Formula & Symmetry & Case & Theory & Result & expt. \\
\hline
Co3Ni3Sb2 & P4mm & -0.5% uniaxial strain along [100] & SevenNet-l3i5 (machine-learned potential) & strain-induced change in total energy 0.134 meV/atom; stress along the uniaxial loading direction (positive for tension) -0.682 GPa & - \\
Nb₅P₆ & P6₃/mcm, hexagonal & - & PET-OMat-S (machine-learned potential) & bulk modulus 116 GPa & - \\
tin(II) telluride (SnTe) & Fm-3m, cubic & on the lattice of GeTe & DFT (PBE) & ⟨dNN⟩ 3.008 Å; average nearest-neighbor distance at the 6-coordinate Sn site 3.008 Å & - \\
Tl2Cu2SnS4 & Ibam & -1.2% biaxial strain in the (100) plane & DFT (PBEsol) & V/N 21.7 Å^3/atom & unstrained Tl2Cu2SnS4 (Ibam): volume = 22.58 Å³/atom (175 K, diffraction) \\